CsCl-type RuSi [Pm3̄m, no. 221], +2% biaxial strain in the (001) plane, other dimensions held by GGA-PBE => theoretical band gap E_g 0.00 eV; vs expt.: unstrained RuSi (P213): band gap = 0.31 eV (activated resistivity)
S₂Se₃Sn₅ [R3̄m, no. 166] by r²SCAN => theoretical band gap E_g 0.00 eV